Calculated properties

r²SCAN predicts that WZnSr2O6 [Fm-3m] (at 2 GPa) has a cell parameter a of 7.930 Å, a mass density of 6.933 g/cc and an avg. NN distance r_NN of 2.106 Å. As measured, WZnSr2O6 (Fm-3m) at ambient pressure has a = 7.956 Å (diffraction).